Calculations on Rb2Mn3Ge5O14 (P1) with PBE+U yield a lattice constant a of 6.341 Å, a lattice constant b of 7.347 Å and a lattice constant c of 8.155 Å.
With PBEsol, we obtain for KInClBr (P4mm) (using the TlInClBr cell parameters) a mean distance to the nearest neighbour of 3.251 Å and a mean distance from the K site to its 14 nearest neighbours of 3.523 Å.
With LDA, we obtain for RuPt2NiSi2 (R-3m) (at 10 GPa) a volume of 12.6 Å³ per atom.
With PET-OMat-S (machine-learned potential), we obtain for NiAs-type PtBi (P63/mmc) a volume of 23.6 Å³ per atom. Experimentally, it has a volume of 22.13 Å³/atom (diffraction).
Calculations on PtNi3Si4 (Pm) (biaxially strained by -1.5% in the (001) plane, cell otherwise fixed) with PBE yield a density of states within about 0.2 eV of the Fermi level of 0.265 states/eV per atom.
With PBEsol, we obtain for Ca2TiZrO6 (P4/mmm) (at 2 GPa) a computed band gap of 2.40 eV.
With r2SCAN, we obtain for PdNi (R-3m) ((0001) in-plane biaxial strain of +2%) a magnetic moment of 0.58 μB per atom.
Calculations on Ba2TaTiO6 (Fm-3m) with SevenNet-l3i5 (machine-learned potential) yield a shear modulus (Hill average) of 79.19 GPa, a Young's modulus (Hill average) of 200.7 GPa, an elastic constant C11 of 243.3 GPa, an elastic constant C12 of 93.66 GPa, an elastic constant C44 of 82.25 GPa and a Poisson's ratio (Hill average) of 0.267.
With PBEsol, we obtain for SnPbSi2O8 (Imm2) (at 5 GPa) a volume of 10.2 Å³ per atom.
With PBEsol, we obtain for Ga4N3Sb (Amm2) (remark: doubtful) a density of states within about 0.2 eV of the Fermi level of 0.160 states/eV per atom.
With PET-OMat-S+D3(BJ) (machine-learned potential), we obtain for InGa3Se3S (P3m1) ((0001) in-plane biaxial strain of -2%) (remark: without LO-TO splitting) a highest zone-center phonon of 322 cm⁻¹.
Calculations on Ga2SeS (P-3m1) with GW (G0W0 from PBE) yield a computed smallest direct gap of 2.210 eV.
Calculations on WP2 (C2/m) (-0.8% [010] uniaxial strain) with rev-vdW-DF2 yield a volume of 14.7 Å³ per atom. Experimentally, unstrained WP2 (C2/m) has a volume of 14.60 Å³/atom (diffraction).
Calculations on ZrW3Si4 (Pmm2) (using the ZrTi3Si4 cell parameters) with LDA yield a computed band gap of 0.00 eV.
Calculations on alpha-CsPbI3 (Pm-3m) with PBEsol yield a volume of 49.0 Å³ per atom. In the lab, CsPbI3 (Pnma) shows a volume of 44.51 Å³/atom (295 K, diffraction).
Calculations on CaSe2 (I4/mmm) (+3% [001] uniaxial strain) with PET-MAD-S 1.6+D3(BJ) (machine-learned potential) yield a lowest optical phonon at the zone centre (negative if imaginary) of 33.15 cm⁻¹.
With PBEsol+D3(BJ), we obtain for InAl5N6 (P3m1) a computed band gap of 1.59 eV.
With PBE, we obtain for SiWO5 (Pm) a computed smallest direct gap of 2.587 eV.
Calculations on HfTaVC2 (R3m) with PET-OMat-S (machine-learned potential) yield a shear modulus (Hill average) of 130.8 GPa, a Young's modulus (Hill average) of 326.9 GPa, an elastic constant C11 of 407.1 GPa, an elastic constant C12 of 115.1 GPa, an elastic constant C13 of 124.9 GPa and an elastic constant C33 of 413.4 GPa.
With LDA, we obtain for NiCuAl2 (R3m) a volume of 12.5 Å³ per atom.
With PBEsol, we obtain for MgCdCo2O4 (R3m) a magnetic moment of 0.73 μB per atom.
Calculations on MgZnO2 (Cm) ((001) in-plane biaxial strain of -0.75%) with PBEsol yield a lattice constant a of 11.62 Å, a lattice constant b of 3.246 Å, a lattice constant c of 5.641 Å, a density of 4.292 g/cm³, a mean distance to the nearest neighbour of 1.964 Å and a shortest distance from O to its first shell of neighbours of 1.958 Å.
Calculations on Sn2Ge3SiN8 (C2) (+3.6% biaxial strain in the (001) plane) with PBE0@PBE yield a computed smallest direct gap of 2.604 eV.
With PBEsol, we obtain for La2Co3 (Cmce) (+2.4% [001] uniaxial strain) a magnetic moment of 0.36 μB per atom.
Calculations on SnGe7Si2 (R3m) ((0001) in-plane biaxial strain of +1.5%) with PBE yield a strain normal to the (0001) plane of -0.578 %.
Calculations on Mn3PtCu2Sb3 (P3m1) with PBEsol yield a density of states within about 0.2 eV of the Fermi level of 0.396 states/eV per atom, a spin polarisation near the Fermi level of -12.26 % and a largest spin moment on one atom of 3.912 μB.
Calculations on Pb4CCl4 (I4/mmm) with revTPSS yield a computed band gap of 0.00 eV.
Calculations on MgCdIn4O8 (F-43m) with PBEsol yield a lowest optical phonon at the zone centre (negative if imaginary) of 80.62 cm⁻¹, a mean electronic relative permittivity of 4.467, a long-wavelength refractive index (mean over directions) of 2.114 and a birefringence (extraordinary less ordinary index) of 0.000.
Calculations on Pb2GeSi5 (Cmm2) (+1.6% [001] uniaxial strain) with SCAN (remark: doubtful) yield a density of states within about 0.2 eV of the Fermi level of 0.064 states/eV per atom.
Calculations on cubic InN with PBE yield a volume of 16.5 Å³ per atom. When InN (P63mc) is measured, the volume is 15.39 Å³/atom (diffraction).
With PBE+U, we obtain for Rb2Li3MnO4 (Ibam) a formation energy of -1.92 eV per atom.
Calculations on GaAl (Cm) (+6.75% shear strain between [001] and [010]) with r2SCAN yield a density of states within about 0.2 eV of the Fermi level of 0.358 states/eV per atom.